Computed values

formula, space group, expt., functional, static dielectric constant
Ca₂Mn₂O₇, No. 2, -, r2SCAN+U and HSE06, 12.8
CaLa₂TiO₆, No. 14, -, r2SCAN, 33.9
SrCa₂N₂, No. 164, -, r2SCAN, 24.0
LiCaUF₈, No. 82, -, r2SCAN+U and HSE06, 9.1
Cs₂Sn₂O₃, No. 62, -, r2SCAN and r2SCAN+rVV10, 7.6
PdF2-type cobalt(II) fluoride, -, "CoF2 (rutile, P42/mnm): static permittivity = 4.91 (single crystal, along c, 300 K, infrared reflectivity)", r2SCAN+U and HSE06, 9.7
Janus SnSeS, No. 156, -, r2SCAN and r2SCAN+rVV10, 14.9
SiP₂O₇ (silicon pyrophosphate), No. 14, -, r2SCAN, 8.1
Ba3Y2F12, P4/mbm, -, r2SCAN, 13.3
BaAs₂, No. 7, -, r2SCAN and r2SCAN+rVV10, 19.7
SrCa₅S₆, No. 12, -, r2SCAN, 11.0
CaZn₂Ti₂O₇, No. 44, -, r2SCAN, 16.7
CsGaUO₂(PO₄)₂, No. 2, -, r2SCAN, 6.4
MgZn2P2, P-3m1, -, r2SCAN, 25.5
Cs₂KMnF₆, No. 139, -, r2SCAN+U and HSE06, 6.9
Au₂(Se₂O₅)(SeO₃)₂, No. 15, -, r2SCAN, 7.3